Simulation summary

La₂Zn in C2/c; HSE06; electronic DOS in a window of about ±0.2 eV centered on the Fermi energy: 0.944 states/eV per atom
Ag₄InSn in P4/mmm; PBEsol; formation enthalpy: 0.0 eV/atom
2H-CuO₂Sc in P6₃/mmc, +2% strain applied along the [0001] axis; r²SCAN; V/N: 13 Å^3/atom [experimental value: unstrained CuO2Sc (P63/mmc): volume = 12.77 Å³/atom (100 K, diffraction)]
Ir₃MgV₂ in P4/mmm; HSE06 (remark: doubtful: it includes the strain energy of another functional's geometry); formation enthalpy: -0.6 eV/atom
NiSbTa in P6₃/mmc; PET-OMat-S (machine-learned potential) (remark: without LO-TO splitting); highest-frequency Γ mode without LO–TO splitting: 201 1/cm
FGeNSnSr₆ in F4̄3m; SG4; speed of sound (longitudinal, polycrystalline): 4.293 km/s; polycrystalline transverse sound velocity: 2.687 km/s; Debye temperature from elastic constants: 293.5 K
Si₃Ti₂ in P6₃/mmc; LDA; V/N: 16 Å^3/atom
Ga2Al2PSb3 in Cm; PBEsol; conduction-band effective mass: 0.09 m_0
Cu₂LaPt in R3m; HSE06 (remark: without LO-TO splitting); highest-frequency Γ mode without LO–TO splitting: 209 1/cm
O₆Ra₂WZn in Fm3̄m; HISS (remark: without LO-TO splitting); highest-frequency Γ mode without LO–TO splitting: 837 1/cm
Sr4SnSe5 in R-3m; PET-MAD-S 1.6 (machine-learned potential); bulk modulus: 46 GPa
Cd₂ClI₅Mn in Cm, -1.5% strain applied along the [100] axis; LDA; net magnetic moment μ: 0.6 μB/atom